DFT results

With HSE06, we obtain for P substituting for S (site 3 of 3) in monoclinic Cd$_{5}$S$_{3}$Te$_{2}$ in No. 8 (1 in 9) a calculated widest gap near the Fermi level of 1.316 eV and a calculated gap between filled and empty levels of 0.000 eV. Measurements on CdS0.6Te0.4 (alloy) find an optical gap of 1.54 eV (film, direct allowed transition, Tauc plot).
Calculations on N substituting for O in rhombohedral Li$_{6}$UO$_{6}$ in No. 166 (1 in 24) with HSE06 yield a calculated widest gap near the Fermi level of 1.908 eV, a calculated gap between filled and empty levels of 1.900 eV, a net spin moment of the cell of 1 μB and a largest spin moment on one atom of 0.436 μB.
Calculations on Ta substituting for Nb in hexagonal Ba$_{4}$Nb$_{2}$O$_{9}$ in No. 176 (1 in 4) with HSE06 yield a calculated widest gap near the Fermi level of 5.222 eV and a calculated gap between filled and empty levels of 5.222 eV.
With mBEEF, we obtain for monoclinic Ba$_{2}$YB$_{2}$O$_{6}$Cl in No. 11 a calculated widest gap near the Fermi level of 5.042 eV and a calculated gap between filled and empty levels of 5.042 eV.
Calculations on reidite (ZrSiO$_{4}$) in No. 88 with mTASK yield a calculated widest gap near the Fermi level of 5.718 eV and a calculated gap between filled and empty levels of 5.718 eV. Experiment gives ZrSiO4 (I41/amd) a band gap of 7.1 eV (estimate from synchrotron-excited luminescence spectra).
With HSE03, we obtain for monoclinic CsKNiC$_{4}$N$_{4}$ in No. 15 a calculated widest gap near the Fermi level of 4.857 eV and a calculated gap between filled and empty levels of 4.857 eV.
With r²SCAN+D3(BJ), we obtain for tetragonal CdInAlSe$_{4}$ in No. 82 a calculated widest gap near the Fermi level of 1.922 eV and a calculated gap between filled and empty levels of 1.922 eV.
Calculations on delafossite CuGaO$_{2}$ with PBEsol+SOC yield a calculated widest gap near the Fermi level of 0.912 eV and a calculated gap between filled and empty levels of 0.912 eV. Experimentally, it has a band gap of 2.55 eV (powder, optical absorption).
Calculations on rhombohedral MgCd$_{6}$Se$_{3}$Te$_{4}$ in No. 160 with HSE12s yield a calculated widest gap near the Fermi level of 1.214 eV and a calculated gap between filled and empty levels of 1.214 eV.
Calculations on triclinic V$_{4}$O$_{9}$Br in No. 1 (far pair) with r²SCANh yield a calculated widest gap near the Fermi level of 1.568 eV, a calculated gap between filled and empty levels of 0.355 eV, a net spin moment of the cell of 2 μB and a largest spin moment on one atom of 0.568 μB.
Calculations on a neutral missing O atom (2-fold site) in rhombohedral K$_{2}$SrCr$_{2}$O$_{8}$ in No. 166 (52-atom cell) with HSE06 (remark: doubtful: the cell's symmetry or starting geometry may have kept it from a lower structure) yield a calculated widest gap near the Fermi level of 1.771 eV and a calculated gap between filled and empty levels of 1.081 eV.
With GW (G₀W₀@r²SCAN), we obtain for a neutral missing Bi atom (site 2 of 2) in rhombohedral ZnBi$_{2}$MnO$_{6}$ in No. 146 (30-atom cell) a calculated widest gap near the Fermi level of 0.796 eV and a calculated gap between filled and empty levels of 0.796 eV.
With HSE03, we obtain for KAgHfF6 in P312 a calculated widest gap near the Fermi level of 5.031 eV and a calculated gap between filled and empty levels of 5.031 eV.
With DD-r²SCANH, we obtain for Te substituting for S (site 3 of 3) in hexagonal Mo$_{2}$S$_{3}$Se in No. 187 (1 in 18) a calculated widest gap near the Fermi level of 0.982 eV and a calculated gap between filled and empty levels of 0.982 eV. When Mo2S3Se (alloy, P63/mmc) is measured, the optical gap is 1.79 eV (1 layer, photoluminescence).
With HISS, we obtain for Ge substituting for N in monoclinic Sc$_{4}$N$_{2}$Se$_{3}$ in No. 12 (1 in 6) (remark: doubtful) a calculated widest gap near the Fermi level of 0.919 eV.
With rVV10, we obtain for monoclinic Ga$_{4}$Se$_{3}$S in No. 12 a calculated widest gap near the Fermi level of 0.544 eV and a calculated gap between filled and empty levels of 0.544 eV.
Calculations on P substituting for Sb (site 2 of 2) in hexagonal GeSb$_{4}$Te$_{7}$ (1 in 12) with HSE06 yield a calculated widest gap near the Fermi level of 0.478 eV and a calculated gap between filled and empty levels of 0.478 eV. In experiments on GeSb4Te7 (amorphous), the optical gap is 0.5 eV (film, optical transmission).
With DD-RSH-CAM, we obtain for Ge substituting for Pt in beta-PtO$_{2}$ in No. 58 (1 in 8) a calculated widest gap near the Fermi level of 2.168 eV and a calculated gap between filled and empty levels of 2.168 eV. Experimentally, PtO2 (P-3m1) has a band gap of 1.8 eV (nanostructure, quoted from Jin et al.).
Calculations on Cl substituting for S (next to 2 Hf and 1 Sn) in monoclinic HfSnS$_{4}$ in No. 12 (1 in 24) with HSE06+D3(BJ) yield a calculated widest gap near the Fermi level of 0.836 eV and a calculated gap between filled and empty levels of 0.000 eV.
With PBEsol, we obtain for Cu substituting for Zn (site 1 of 3) in MgZnSSe in Cm (1 in 9) a calculated widest gap near the Fermi level of 1.638 eV and a calculated gap between filled and empty levels of 0.000 eV.
Calculations on In2HfSiO7 in Cm with HSE12 yield a calculated widest gap near the Fermi level of 4.997 eV and a calculated gap between filled and empty levels of 4.997 eV.
With r2SCAN, we obtain for a neutral Zn vacancy (site 4 of 5) in Cd3Zn5S5Se3 in Cm (32-atom cell) a calculated widest gap near the Fermi level of 1.823 eV and a calculated gap between filled and empty levels of 0.000 eV.
With DD-r²SCANH, we obtain for Ca substituting for Ag in AgBC4N4 in P-43m (1 in 4) a calculated widest gap near the Fermi level of 6.697 eV, a calculated gap between filled and empty levels of 0.000 eV, a net spin moment of the cell of 1 μB and a largest spin moment on one atom of 0.069 μB.
Calculations on neutral antisite As on the S sublattice (next to 1 S) in a sheet of AsS$_{2}$ (30-atom cell) with PBEsol yield a calculated widest gap near the Fermi level of 1.250 eV and a calculated gap between filled and empty levels of 0.000 eV.